{"formula": "TiSnS4 (titanium tin sulfide)", "sg": "Imma, No. 74", "case": "+0.75% (100) biaxial strain", "xc": "PBE", "lattice parameter along the a axis [Å]": 6.961, "b [Å]": 7.491, "lattice parameter c [Å]": 10.46, "D_calc [g/cc]": 3.589, "mean nearest-neighbor separation [Å]": 2.485, "shortest bond length from S to its first coordination sphere [Å]": 2.441}
{"formula": "GeSi3", "sg": "P2/m, No. 10", "case": "uniaxial [100] strain of -1%", "xc": "PBE", "lattice parameter along the a axis [Å]": 6.380, "b [Å]": 3.914, "lattice parameter c [Å]": 6.760, "D_calc [g/cc]": 3.087, "mean nearest-neighbor separation [Å]": 2.373, "shortest bond length from Si to its first coordination sphere [Å]": 2.341}
{"formula": "In2GaP3", "sg": "Imm2", "xc": "PBEsol", "lattice parameter along the a axis [Å]": 4.041, "b [Å]": 12.15, "lattice parameter c [Å]": 5.745, "D_calc [g/cc]": 4.619, "mean nearest-neighbor separation [Å]": 2.420}
{"formula": "W3MoSe8", "sg": "Imm2", "case": "+0.5% biaxial strain in the (001) plane", "xc": "PBE+D3(BJ)", "lattice parameter along the a axis [Å]": 3.297, "b [Å]": 25.67, "lattice parameter c [Å]": 5.675, "D_calc [g/cc]": 8.847, "mean nearest-neighbor separation [Å]": 2.533, "shortest bond length from W to its first coordination sphere [Å]": 2.529}
{"formula": "SnSi3CGe3", "sg": "Cm, No. 8", "xc": "PBEsol", "lattice parameter along the a axis [Å]": 12.56, "b [Å]": 3.841, "lattice parameter c [Å]": 6.626, "D_calc [g/cc]": 4.565, "mean nearest-neighbor separation [Å]": 2.186, "conventional unit-cell parameter β [deg]": 99.76}
{"formula": "LaY3O6 (lanthanum yttrium oxide)", "sg": "R3, No. 146", "case": "+1.2% (0001) biaxial strain", "xc": "PBEsol", "lattice parameter along the a axis [Å]": 5.928, "lattice parameter c [Å]": 14.82, "D_calc [g/cc]": 5.539, "mean nearest-neighbor separation [Å]": 2.255, "shortest bond length from Y to its first coordination sphere [Å]": 2.234, "maximum distance from Y to its first-shell neighbors [Å]": 2.338}
{"formula": "TaTi2VSi4 (tantalum titanium vanadium silicide)", "sg": "Pmmm, No. 47", "case": "-1.2% (001) biaxial strain", "xc": "PBE", "lattice parameter along the a axis [Å]": 3.483, "b [Å]": 4.374, "lattice parameter c [Å]": 7.563, "D_calc [g/cc]": 6.339, "mean nearest-neighbor separation [Å]": 2.550, "shortest bond length from Si to its first coordination sphere [Å]": 2.526}
{"formula": "HfNb5N6 (hafnium niobium nitride)", "sg": "P-6m2, No. 187", "case": "uniaxial [11-20] strain of -1.2%", "xc": "PBEsol", "lattice parameter along the a axis [Å]": 2.978, "lattice parameter c [Å]": 16.53, "D_calc [g/cc]": 9.584, "mean nearest-neighbor separation [Å]": 2.187, "shortest bond length from Nb to its first coordination sphere [Å]": 2.168, "maximum distance from Nb to its first-shell neighbors [Å]": 2.209}
{"formula": "In2GaN3 (indium gallium nitride)", "sg": "Pm, No. 6", "case": "uniaxial [010] strain of -2.4%", "xc": "PBEsol", "lattice parameter along the a axis [Å]": 5.985, "b [Å]": 3.317, "lattice parameter c [Å]": 8.399, "D_calc [g/cc]": 6.802, "mean nearest-neighbor separation [Å]": 2.029, "shortest bond length from Ga to its first coordination sphere [Å]": 1.957}
{"formula": "chromium tetraboride (CrB4)", "sg": "Immm, No. 71", "case": "+3% (010) biaxial strain", "xc": "PBEsol", "lattice parameter along the a axis [Å]": 2.915, "b [Å]": 4.670, "lattice parameter c [Å]": 5.631, "D_calc [g/cc]": 4.126, "mean nearest-neighbor separation [Å]": 1.849, "shortest bond length from B to its first coordination sphere [Å]": 1.777, "lab value": "CrB4 (Immm): a = 2.872, b = 4.748, c = 5.486 Å (293 K, diffraction, on the paper's own axes); unstrained CrB4 (orthorhombic, Pnnm): density = 4.25 g/cm³"}
{"formula": "ZrHfSe3S3", "sg": "Pm, No. 6", "xc": "PBE+D3(BJ)", "lattice parameter along the a axis [Å]": 5.237, "b [Å]": 3.647, "lattice parameter c [Å]": 9.091, "D_calc [g/cc]": 5.809, "mean nearest-neighbor separation [Å]": 2.443, "conventional unit-cell parameter β [deg]": 97.13}
{"formula": "Ga2SeS", "sg": "P-6m2, No. 187", "xc": "PBE+D3(BJ)", "lattice parameter along the a axis [Å]": 3.680, "lattice parameter c [Å]": 15.67, "D_calc [g/cc]": 4.527, "mean nearest-neighbor separation [Å]": 2.406}
{"formula": "GeSi5", "sg": "Pmma", "xc": "r²SCAN", "lattice parameter along the a axis [Å]": 11.62, "b [Å]": 3.872, "lattice parameter c [Å]": 5.468, "D_calc [g/cc]": 2.877, "mean nearest-neighbor separation [Å]": 2.359, "shortest bond length from Si to its first coordination sphere [Å]": 2.347}
{"formula": "PbSnO2", "case": "sheet", "xc": "PBE", "lattice parameter along the a axis [Å]": 4.171, "b [Å]": 7.427, "mean nearest-neighbor separation [Å]": 2.229, "vertical distance between the top and bottom atoms [Å]": 2.462}
{"formula": "Al2Ti4CN", "sg": "P-3m1, No. 164", "xc": "PBEsol", "lattice parameter along the a axis [Å]": 3.008, "lattice parameter c [Å]": 13.57, "D_calc [g/cc]": 4.239, "mean nearest-neighbor separation [Å]": 2.267, "shortest bond length from Al to its first coordination sphere [Å]": 2.830, "maximum distance from Al to its first-shell neighbors [Å]": 3.008, "lab value": "Ti2AlC0.5N0.5 (alloy, 211 MAX phase, P63/mmc): density = 4.2 g/cm³"}
{"formula": "Cd2ZnS3", "sg": "I-4m2", "case": "+3% biaxial strain in the (001) plane", "xc": "PBE", "lattice parameter along the a axis [Å]": 4.174, "lattice parameter c [Å]": 16.73, "D_calc [g/cc]": 4.404, "mean nearest-neighbor separation [Å]": 2.487, "shortest bond length from Cd to its first coordination sphere [Å]": 2.561, "maximum distance from Cd to its first-shell neighbors [Å]": 2.563}
{"formula": "MgSiO3", "sg": "R3c", "case": "-1.5% uniaxial strain along [0001]", "xc": "PBE", "lattice parameter along the a axis [Å]": 4.890, "lattice parameter c [Å]": 12.38, "D_calc [g/cc]": 3.901, "mean nearest-neighbor separation [Å]": 1.820, "shortest bond length from Mg to its first coordination sphere [Å]": 2.014, "maximum distance from Mg to its first-shell neighbors [Å]": 2.149, "lab value": "unstrained MgSiO3 (phase not stated): density = 3.21 g/cm³ (293 K)"}
{"formula": "rhenium hexachloride (ReCl6)", "sg": "R-3, No. 148", "case": "at 6 GPa", "xc": "r²SCAN+rVV10", "lattice parameter along the a axis [Å]": 5.599, "lattice parameter c [Å]": 15.42, "D_calc [g/cc]": 4.747, "mean nearest-neighbor separation [Å]": 2.265, "shortest bond length from Re to its first coordination sphere [Å]": 2.265, "maximum distance from Re to its first-shell neighbors [Å]": 2.265}
{"formula": "GeSc2Se2Te2", "case": "ultrathin sheet", "xc": "rev-vdW-DF2", "lattice parameter along the a axis [Å]": 3.914, "mean nearest-neighbor separation [Å]": 2.757, "vertical distance between the top and bottom atoms [Å]": 10.56, "shortest bond length from Sc to its first coordination sphere [Å]": 2.792, "maximum distance from Sc to its first-shell neighbors [Å]": 2.846}
{"formula": "MoReSe3Te", "sg": "P3m1", "case": "at 6 GPa", "xc": "r²SCAN+D3(BJ)", "lattice parameter along the a axis [Å]": 3.330, "lattice parameter c [Å]": 12.36, "D_calc [g/cc]": 9.050, "mean nearest-neighbor separation [Å]": 2.532}
{"formula": "FeSi-type RuGe", "case": "at 8 GPa", "xc": "r²SCAN", "lattice parameter along the a axis [Å]": 4.795, "D_calc [g/cc]": 10.47, "mean nearest-neighbor separation [Å]": 2.436, "shortest bond length from Ru to its first coordination sphere [Å]": 2.436, "maximum distance from Ru to its first-shell neighbors [Å]": 2.461, "volumetric change [%]": -3.777, "lab value": "RuGe (cubic, P213) at ambient pressure: a = 4.85 Å"}
{"formula": "Au6CSi2", "sg": "P-62m", "case": "at 8 GPa", "xc": "PBEsol", "lattice parameter along the a axis [Å]": 7.529, "lattice parameter c [Å]": 2.767, "D_calc [g/cc]": 15.28, "mean nearest-neighbor separation [Å]": 2.444, "shortest bond length from C to its first coordination sphere [Å]": 2.226, "maximum distance from C to its first-shell neighbors [Å]": 2.226}
{"formula": "Al3Ta3N8 (aluminum tantalum nitride)", "sg": "Pm, No. 6", "case": "-1.5% (001) biaxial strain", "xc": "PBEsol", "lattice parameter along the a axis [Å]": 7.775, "b [Å]": 3.254, "lattice parameter c [Å]": 8.080, "D_calc [g/cc]": 6.680, "mean nearest-neighbor separation [Å]": 1.893, "shortest bond length from N to its first coordination sphere [Å]": 1.840}
{"formula": "Mn-Fe-Pt-Ni compound MnFePtNi", "sg": "Cmmm, No. 65", "xc": "PBEsol", "remark": "doubtful", "lattice parameter along the a axis [Å]": 7.196}
{"formula": "PdSeS", "sg": "P21/c, No. 14", "case": "uniaxial [001] strain of -1%", "xc": "rev-vdW-DF2", "lattice parameter along the a axis [Å]": 5.732, "b [Å]": 7.696, "lattice parameter c [Å]": 5.596, "D_calc [g/cc]": 5.851, "mean nearest-neighbor separation [Å]": 2.300, "shortest bond length from S to its first coordination sphere [Å]": 2.133}
{"formula": "CoNi3Si4 (cobalt nickel silicide)", "sg": "Pm, No. 6", "case": "+2% (100) biaxial strain", "xc": "PBEsol", "lattice parameter along the a axis [Å]": 5.040, "b [Å]": 3.304, "lattice parameter c [Å]": 5.738, "D_calc [g/cc]": 6.035, "mean nearest-neighbor separation [Å]": 2.265, "shortest bond length from Ni to its first coordination sphere [Å]": 2.258}
{"formula": "Ge2InSbTe5", "sg": "P3m1, No. 156", "xc": "rev-vdW-DF2", "lattice parameter along the a axis [Å]": 4.242, "lattice parameter c [Å]": 17.22, "D_calc [g/cc]": 6.309, "mean nearest-neighbor separation [Å]": 2.933, "lab value": "Ge2InSbTe5 (trigonal, P-3m1): density = 6.4356 g/cm³ (X-ray density from lattice parameters)"}
{"formula": "Ti2ZrHfBa4O12", "sg": "I4/mmm, No. 139", "case": "+1% (001) biaxial strain", "xc": "PBEsol", "lattice parameter along the a axis [Å]": 8.217, "lattice parameter c [Å]": 8.155, "D_calc [g/cc]": 6.676, "mean nearest-neighbor separation [Å]": 2.187, "shortest bond length from Zr to its first coordination sphere [Å]": 2.047, "maximum distance from Zr to its first-shell neighbors [Å]": 2.120}
{"formula": "La2FeNiIn", "sg": "Pbam", "xc": "PBE", "lattice parameter along the a axis [Å]": 7.574, "b [Å]": 15.20, "lattice parameter c [Å]": 4.077}
{"formula": "LaAl2P (lanthanum aluminum phosphide)", "sg": "P6222, No. 180", "xc": "PBE", "lattice parameter along the a axis [Å]": 6.031, "lattice parameter c [Å]": 8.413, "D_calc [g/cc]": 4.208, "mean nearest-neighbor separation [Å]": 2.659}
{"formula": "TmFe2Al", "sg": "Pnma", "xc": "PBE", "lattice parameter along the a axis [Å]": 7.628, "b [Å]": 6.315, "lattice parameter c [Å]": 5.527}
{"formula": "Ba-Au compound BaAu5", "sg": "P6/mmm, No. 191", "xc": "LDA", "lattice parameter along the a axis [Å]": 5.676, "lattice parameter c [Å]": 4.467, "D_calc [g/cc]": 14.95, "mean nearest-neighbor separation [Å]": 2.854, "lab value": "a = 5.69, c = 4.54 Å (CaZn5 type)"}